Calculated properties

trigonal TiSiC₂ (P3m1) (+3% biaxial strain in the (0001) plane, other dimensions held) was studied in DFT (PBEsol), where its theoretical energy band gap equals 1.2 eV.
rhombohedral CrRbO₂ (R3̄m) (at 10 GPa) was studied in DFT (r2SCAN), where its net magnetization equals 0.7 μB/atom.
alpha-trigermanium tetranitride was studied in DFT (PBE), where its lowest zone-centre optic mode frequency (negative when imaginary) equals 112.0 cm^-1 and its orientationally averaged electronic relative permittivity ε_r,∞ equals 5.268.
Within DFT (PBEsol), hexagonal close-packed thulium (-2% uniaxial strain along [11-20]) is found to have a mean density of states in a window of roughly ±0.2 eV centred on E_F of 8.675 states/eV per atom, a ⟨v_F⟩ of 0.443 10⁵ m/s, a spin polarisation in the vicinity of the Fermi level of -88.86 %, a highest spin magnetic moment among all atomic sites of 1.203 μB and a tension-positive uniaxial stress of -0.627 GPa. When unstrained Tm (hexagonal, P63/mmc) is measured, the ordered moment is 7 μB (for Tm, neutron diffraction).
Within DFT (PBE), tetragonal CeAgCuGe₂ (I4̄m2) (+1% biaxial strain in the (001) plane, other dimensions held) is found to have a net magnetization of 0.1 μB/atom.
orthorhombic Pb₅Ga₃ (Pmmm) was studied in DFT (PBEsol), where its mean atomic volume equals 26 Å3/atom.
tetragonal Mn₆AgZnN₂ (P4/mmm) (+1% uniaxial strain along [110]) was studied in RPBE, where its theoretical energy band gap equals 0.0 eV.
monoclinic Sc₃AlO₆ (Cm) was studied in DFT (PBE) (remark: doubtful: it includes the strain energy of another functional's geometry), where its enthalpy of formation equals -3.3 eV/atom.
cubic CuBr (copper monobromide) (Pa3̄) was studied in DFT (PBE), where its mean atomic volume equals 21 Å3/atom. Measurements on CuBr (F-43m) find a volume of 23.09 Å³/atom (diffraction).
Within DFT (LDA), trigonal ordered ReSSe₀.₅Te₀.₅ (P3m1) is found to have an enthalpy of formation of -0.2 eV/atom.
rhombohedral ScBi₂InO₆ (R3̄) was studied in mBJ, where its theoretical energy band gap equals 3.7 eV.
rhombohedral ordered Si₂.₅Sn₀.₅C₂ (R3m) (at 4.5 GPa) was studied in DFT (LDA), where its mean density of states in a window of roughly ±0.2 eV centred on E_F equals 0.227 states/eV per atom.
Within rev-vdW-DF2, rhombohedral N₂OBr (R3̄m) is found to have an enthalpy of formation of 1.5 eV/atom.
Within PBE+D3(BJ), monoclinic MgAlSe₂I (P2/m) is found to have an enthalpy of formation of -0.7 eV/atom.
Within PET-OMAD-S (machine-learned potential), Pt2Mo-type VNi₂ (-1% uniaxial strain along [100]) is found to have a total energy per atom referenced to zero strain of 0.785 meV per atom and a tension-positive uniaxial stress of -2.406 GPa.
Within PET-OMat-S (machine-learned potential), monoclinic Pd₃Ni₅Si₈ (Cm) is found to have an enthalpy of formation of -0.5 eV/atom.